First-principles data

Compound & Symmetry & Case & Functional & Mean atomic volume [A^3/atom] & experiment \\
\hline
VMoP$_{2}$ & #25 & (1,1) superlattice & r2SCAN & 13.8 & - \\
AlB2-type TiB$_{2}$ & - & - & HISS & 8.3 & volume 8.55 Å³/atom (diffraction) \\
Ti$_{2}$Sn & #65 & - & SevenNet-0 (machine-learned potential) & 18.7 & Ti2Sn (P63/mmc): volume 17.81 Å³/atom (diffraction) \\
rock-salt CaSe & #225 & +0.5% uniaxial deformation along [111] & PBEsol & 25.3 & - \\